First-principles data

With HSE06@PBE, we obtain for greenockite (cadmium sulfide) (at 4 GPa) a calculated bandgap of 2.17 eV. Experimentally, CdS (P63mc) at ambient pressure has a band gap of 2.4 eV (bulk).
Calculations on magnesium antimonide (Mg₃Sb₂) (P-3m1) with r2SCAN yield a volume per atom of 26.2 Å^3/atom. In the lab, it shows a volume of 26.18 Å³/atom (diffraction).
Calculations on MgCd2ZnS4 (Pm) (-1.2% biaxial strain in the (001) plane) with PBEsol yield a longest center-to-vertex distance in the Cd coordination polyhedron of 2.507 Å and a strain perpendicular to the (001) plane of 1.295 %.
With rSCAN, we obtain for Sc2CO (R3m) (remark: doubtful: it includes the strain energy of another functional's geometry) a ΔHf of -1.78 eV per atom.
Calculations on HfWO₅ (I4mm) with LDA yield an average electron effective mass of 0.42 m₀.
With PET-OMAD-S (machine-learned potential), we obtain for MoAg (Pmma) a volume per atom of 15.8 Å^3/atom.
Calculations on Ba₂SbI (P4/mmm) (+2.4% (001) biaxial strain) with PBE yield a lattice parameter a of 5.195 Å, a lattice constant c of 6.990 Å, a ρ of 4.606 g/cm³, a mean nearest-neighbour distance of 3.495 Å, a shortest Ba–neighbor distance in the first coordination shell of 3.495 Å and a longest center-to-vertex distance in the Ba coordination polyhedron of 3.674 Å.
With PBEsol, we obtain for GaAlO₃ (R-3) a relative energy vs. R3c ordering of 12.13 meV/atom.
With LDA, we obtain for HfMnSi₂ (Pmn2₁) a magnetization M of 0.23 μ_B/atom.
Calculations on a sheet of As₄P₃I₃ with PBEsol+D3 yield a calculated Eg^dir of 0.459 eV.
With HSE06, we obtain for Cs2AgInBr3Cl3 (Cmmm) a calculated bandgap of 0.18 eV.
Calculations on Ni₃CoN (R3m) with PBE yield a volume per atom of 10.7 Å^3/atom.
Calculations on alpha-lead fluoride with SevenNet-0 (machine-learned potential) yield a volume per atom of 16.8 Å^3/atom. In the lab, it shows a volume of 15.91 Å³/atom (diffraction).
Calculations on SrGeVO₄ (Pnma) with PBE+U yield a ΔHf of -2.56 eV per atom.
With SevenNet-l3i5 (machine-learned potential), we obtain for hexagonal sodium antimonide (+2.4% biaxial (11-20) strain at constant perpendicular cell length) a lowest optical-branch frequency at the BZ center (negative for an imaginary mode) of 38.12 cm^-1.
Calculations on Co₃FeSi₄ (R3) with PBEsol yield a magnetization M of 0.11 μ_B/atom.
With PBE0@PBE, we obtain for CdZn2Se3 (P3m1) (+1.5% uniaxial strain along [11-20], other dimensions held) a calculated Eg^dir of 2.361 eV.
With HSE06@PBE, we obtain for BaPbSn₂O₆ (P4/mmm) (+0.8% [110] uniaxial strain) a calculated bandgap of 2.80 eV.
With r2SCAN, we obtain for MnPtNi6 (P4/mmm) (remark: doubtful: it includes the strain energy of another functional's geometry) a ΔHf of -0.12 eV per atom.
Calculations on Ga₅P₄As (R3m) with PET-OMat-S (machine-learned potential) yield a bulk modulus K of 72 GPa.
With LDA, we obtain for Sr₂LaNbO₆ (Amm2) a ΔHf of -3.21 eV per atom.
With PBE, we obtain for V₂NbMoO₈ (Cmmm) (+1% (100) biaxial strain) a longest center-to-vertex distance in the O coordination polyhedron of 2.042 Å and a strain perpendicular to the (100) plane of -0.327 %.
With Tersoff (force field), we obtain for GeSi3 (P2/m) (+0.8% biaxial strain in the (001) plane) (remark: without LO-TO splitting) a highest optical phonon frequency at Γ of 522 cm^-1. In the lab, Si0.75Ge0.25 (diamond-type random alloy, Fd-3m) shows a highest zone-centre phonon of 502 cm⁻¹ (film, 300 K, Raman scattering).
Calculations on Sc₃Ga₂N₅ (I4/mmm) with PBE (remark: doubtful: it includes the strain energy of another functional's geometry) yield a ΔHf of -1.13 eV per atom.